Calculated properties

orthorhombic MgIn2S4 (space group Imma, No. 74) was studied in r²SCAN, where its mean atomic volume equals 22 Å³ per atom. Measurements on MgIn2S4 (Fd-3m) find a volume of 21.80 Å³/atom (diffraction).
B2 CoAl (space group Pm-3m, No. 221) was studied in revTPSS, where its a equals 2.821 Å. Experimentally, it has a = 2.86 Å.
cubic Sc2O3 was studied in revPBE, where its single-crystal elastic constant C33 equals 255 GPa, its single-crystal elastic constant C44 equals 80.6 GPa and its single-crystal elastic constant C66 equals 80.6 GPa.
cubic BaF2 was studied in PET-OMATPES (a learned potential that was trained on r²SCAN), at its own relaxed structure and not DFT's, where its mean atomic volume equals 20 Å³ per atom. Experimentally, BaF2 (Fm-3m) has a volume of 19.86 Å³/atom (diffraction).
Within vdW-DF2, IrSb3 (space group Im-3) is found to have a mean atomic volume of 29 Å³ per atom. In experiments on IrSb3 (Im-3), the volume is 24.73 Å³/atom (diffraction).
Within vdW-DF2, rhombohedral CrBr3 is found to have a local spin moment on Cr of 2.84 μB. Experiment gives it an ordered moment of 2.83 μB (rhombohedral BiI3 type, for Cr, polarized neutron diffraction).
GaP was studied in RPBE, where its electronic dielectric constant equals 10.5. When GaP (F-43m) is measured, the electronic permittivity is 9.075 (single crystal).
Within PET-MAD, Reuss's bound at 300 K, on a structure that the potential relaxed and DFT didn't, rock-salt TiC is found to have a compression modulus of 239 GPa. In experiments on it, the bulk modulus is 240 GPa.